Within DFT (r2SCAN), Ti substituting for Hf in Hf2Cr3Ir (P63/mmc) (25% Ti) is found to have a near-Fermi-level density of states (DOS, window half-width ≈ 0.4 eV) of 0.895 states/eV per atom. HgZn7SeTe7 (Pm) was studied in DFT (r2SCAN), where its lattice parameter a equals 7.478 Å, its lattice parameter b equals 4.314 Å and its c equals 14.21 Å. Within DFT (PBEsol), Mn3FeB4 (Pm) is found to have a near-Fermi-level density of states (DOS, window half-width ≈ 0.4 eV) of 0.554 states/eV per atom, a spin polarisation of the electronic states near the Fermi level of -10.13 %, an isotropic shear modulus μ (Hill approximation) of 186.3 GPa, a Young's modulus (Voigt–Reuss–Hill average) of 460.7 GPa, a largest on-site spin moment of 1.800 μB and a VRH Poisson's ratio of 0.237. Within hybrid DFT (HSE06), the (010) surface plane of InAuPt$_{2}$La$_{3}$Mg$_{2}$ (Amm2) (19.7 Å thick layer) is found to have an electron work function of 2.74 eV. Within DFT (PBEsol), OsRuBa$_{6}$N$_{6}$O (R3) is found to have a formation energy per atom of -0.85 eV/atom. Within DFT (r2SCAN), Au$_{2}$Pt$_{3}$Fe (C2/m) is found to have a total magnetic moment per atom of 0.69 Bohr magnetons per atom. Within DFT (r2SCAN), the (100) surface plane of Ir$_{5}$Fe$_{4}$V$_{4}$ (I4/m) (9.4 Å thick layer) (remark: doubtful) is found to have an E$_{surf}$ of 2.14 J/m2. Within hybrid DFT (HSE06), the (10-10) surface plane of Zn$_{2}$Ni$_{3}$Zr (P-3m1) (7.2 Å thick layer) (remark: doubtful: it includes the strain energy of another functional's geometry) is found to have an E$_{surf}$ of 1.79 J/m2. Within DFT (r2SCAN), CaZn2Sb2 (P-3m1) is found to have a cell volume per atom of 25.6 A^3/atom. As measured, it has a volume of 25.50 Å³/atom (diffraction). Within hybrid DFT (HSE06), an Al dopant on a Ni site ($\mathrm{Al_{Ni}}$) in Zn$_{5}$NiPd (P4/mmm) (sublattice concentration 1/4) is found to have an energy of substitution of 0.71 eV. Within SevenNet-0 (machine-learned potential), Gd$_{2}$Ge$_{2}$O$_{7}$ (C2/m) is found to have a formation energy per atom of -2.61 eV/atom. A neutral Ge vacancy (site 2 of 5) in Ge5Si (P21) (24-atom cell, Si-rich) was studied in DFT (PBEsol), where its formation enthalpy equals 2.63 eV. A neutral Ge vacancy (site 1 of 4) in SnGe4S2Se3 (R3m) (40-atom cell, from the pure elements) was studied in PET-OMAD-S (machine-learned potential), where its formation enthalpy equals 0.16 eV. Within DFT (r2SCAN), AuNa$_{5}$Br$_{2}$Cl$_{2}$ (C2/m) is found to have an electron effective mass of 0.62 m_0. Within DFT (r2SCAN), MgY2In9 (P4/mmm) is found to have a lattice parameter a of 4.576 Å and a c of 14.02 Å. A (010) slab of Co$_{2}$FeB (about 10 Å thick, with nickel in place of the outermost cobalt) was studied in DFT (PBEsol), where its near-Fermi-level density of states (DOS, window half-width ≈ 0.2 eV) equals 0.954 states/eV per atom, its spin polarisation of the electronic states near the Fermi level equals -49.99 % and its largest on-site spin moment equals 2.306 μB. Within DFT (r2SCAN), the (001) surface plane of Ni$_{5}$Pt$_{6}$Mn (P2/m) (6.5 Å thick layer) is found to have a total magnetic moment per atom of 0.96 Bohr magnetons per atom. Within r2SCAN+SOC, neutral B on the Ir site ($\mathrm{B_{Ir}}$) in Ir$_{2}$Ba$_{2}$BGe$_{2}$ (C2/m) (28-atom supercell, referenced to the pure elements) (remark: doubtful: it includes the strain energy of another functional's geometry) is found to have a formation enthalpy of 2.27 eV. SnPd$_{2}$La$_{2}$ (P4/mbm) was studied in DFT (PBEsol), where its formation energy per atom equals -0.90 eV/atom. The (101) surface plane of AgPt$_{4}$ (I4/m) (9.9 Å thick layer) was studied in vdW-DF3-opt2 (remark: doubtful: it includes the strain energy of another functional's geometry), where its E$_{surf}$ equals 2.22 J/m2. Within DFT (r2SCAN), a Sn dopant on a Hf site ($\mathrm{Sn_{Hf}}$) (12-fold site) in a sheet of HfSTe (sublattice concentration 1/12) is found to have a calculated E$_{LUMO}$ − E$_{HOMO}$ of 0.000 eV. Y$_{3}$Sb (P1) was studied in MVS, where its near-Fermi-level density of states (DOS, window half-width ≈ 0.4 eV) equals 1.110 states/eV per atom. A Se dopant on an O site ($\mathrm{Se_{O}}$) in MgHOF (Pnma) (sublattice concentration 1/8) was studied in DFT (r2SCAN), where its lattice parameter a equals 10.21 Å, its lattice parameter b equals 3.116 Å, its c equals 4.926 Å, its ⟨d$_{NN}$⟩ at the dopant site equals 1.440 Å and its relative change in volume per atom equals 10.52 %. Within r2SCAN+SOC, fluorite-type RaF$_{2}$ is found to have a cell volume per atom of 21.7 A^3/atom. Experiment gives it a volume of 21.65 Å³/atom (diffraction).